With GGA-PBEsol, we obtain for Fe2Co2Ni (No. 107) (shear strain of +2.4% between the [110] and [001] directions) an average nearest-neighbour interatomic distance of 2.374 angstrom, a minimum distance from Fe to its nearest neighbors of 2.378 angstrom and a longest Fe–neighbour distance in the first coordination sphere of 2.808 angstrom.
Calculations on FeCoPd (P3m1) (+2% uniaxial strain along [0001]) with AM05 yield a net magnetic moment μ of 1.56 Bohr magnetons per atom.
With PET-OMAD-S (machine-learned potential), we obtain for ordered In0.8Ga0.2Sb (No. 44) a volume per atom of 33.3 Å^3/atom.
Calculations on Ta2VC3 (Immm) (-2.4% biaxial strain in the (001) plane) with DFT-LDA yield a N(E) within ~0.2 eV of E_F of 0.416 states/eV per atom.
In experiments on Al (Fm-3m), the shear modulus is 27 GPa (fcc), the Young's modulus is 70 GPa (fcc), the C11 is 108 GPa (fcc, single crystal, 298 K), the C12 is 60.41 GPa (single crystal, 300 K), the C44 is 28.21 GPa (single crystal, 293 K, adiabatic) and the Poisson's ratio is 0.345 (isotropic). Calculations on Al (Fm-3m) with EAM (force field) yield a Voigt–Reuss–Hill shear modulus of 32.23 GPa, a VRH Young's modulus of 85.38 GPa, a C11 of 116.6 GPa, a C12 of 63.19 GPa, a C44 of 36.56 GPa and a Poisson's ratio (Hill) of 0.324.
With r2SCAN meta-GGA, we obtain for HfVN2F2 (No. 6) a net magnetic moment μ of 0.17 Bohr magnetons per atom.
Calculations on ordered In0.5Ga0.5P0.5As0.5 (No. 156) (shear strain of +1.8% between the [1-100] and [11-20] directions) with GGA-PBE yield an average nearest-neighbour interatomic distance of 2.504 angstrom, a minimum distance from P to its nearest neighbors of 2.473 angstrom and a longest P–neighbour distance in the first coordination sphere of 2.583 angstrom.
Calculations on NaLaTe2 (No. 166) with GGA-PBEsol yield a C13 of 19.20 GPa, a C33 of 35.85 GPa, a C44 of 16.11 GPa, a Poisson's ratio (Hill) of 0.266, a longitudinal sound speed in the polycrystalline material of 3.125 km/s and a transverse elastic wave velocity in the polycrystal of 1.765 km/s.
Measurements on LiCl (Fm-3m) find a volume of 17.00 Å³/atom (diffraction). With r²SCAN+D4, we obtain for LiCl (No. 186) a volume per atom of 20.2 Å^3/atom.
Calculations on Ga2AsSb (P3m1) with r²SCAN+D3(BJ)-ATM yield a K_0 of 62 GPa.
With GGA-PBEsol, we obtain for ordered CsCl0.5Br0.5 (No. 123) ((001) plane strained biaxially by -3%) a static ε_r of 8.0.
Calculations on ordered Sn0.25Ge0.75Se (No. 6) (-2% axial strain in the [100] direction) with r2SCAN meta-GGA yield an electron band mass of 0.22 mₑ.
Calculations on ordered Cd0.5Hg0.5S (No. 115) with MACE-MPA-0 (machine-learned potential) (remark: without LO-TO splitting) yield a highest Γ-point phonon frequency of 255 cm-1.
Calculations on In2Al2NAs3 (No. 6) (-1.2% axial strain in the [100] direction) with SevenNet-0 (machine-learned potential) yield a volume per atom of 21.6 Å^3/atom.
Experiment gives unstrained PbTiO3 (tetragonal, P4mm) a highest zone-centre phonon of 794 cm⁻¹ (single crystal, A1(LO3) mode, Raman). Calculations on tetragonal perovskite PbTiO3 (uniaxial ε_[001] = +1.6%, ε_⊥ = 0) with PET-OMat-S (machine-learned potential) (remark: without LO-TO splitting) yield a highest Γ-point phonon frequency of 763 cm-1.
With GGA-PBE, we obtain for a sheet of SnGeS4 (on the lattice of SnGeSe4) a VBM depth below vacuum of 6.85 eV.
Calculations on ordered Hf0.5Zr0.5GeSe4 (No. 21) with LAK yield a theoretical direct gap E_g,dir of 0.507 eV.
Calculations on V4AlC3 MAX phase ((0001) plane strained biaxially by +4.5%) with GGA-PBE yield an out-of-plane strain normal to (0001) of -2.742 %.
With GW (G0W0 from PBE), we obtain for Ga4Se3S (P3m1) a theoretical E_gap of 1.92 eV.
With PET-OMAD-S (machine-learned potential), we obtain for CdSiN2 (No. 160) a volume per atom of 12.1 Å^3/atom.
With DFT-LDA, we obtain for K3Cl2I (No. 187) an E_f of -1.95 eV/atom.
With PBE+D3(BJ), we obtain for ScNbSe4 (No. 187) ((0001) plane strained biaxially by -1.2%) a lattice parameter along the a axis of 3.414 angstrom, a c-axis lattice parameter of 12.95 angstrom, a D_calc of 5.766 g/cm^3, an average nearest-neighbour interatomic distance of 2.637 angstrom, a minimum distance from Sc to its nearest neighbors of 2.681 angstrom and a longest Sc–neighbour distance in the first coordination sphere of 2.681 angstrom.
Calculations on ScCdGe (No. 186) with PET-OMAD-S (machine-learned potential) yield a volume per atom of 19.1 Å^3/atom.
Calculations on In5P4As (Imm2) with GGA-PBE (remark: doubtful: the gap is so narrow that the bands may be inverted) yield a directionally averaged hole effective mass (harmonic mean) of 0.063 mₑ.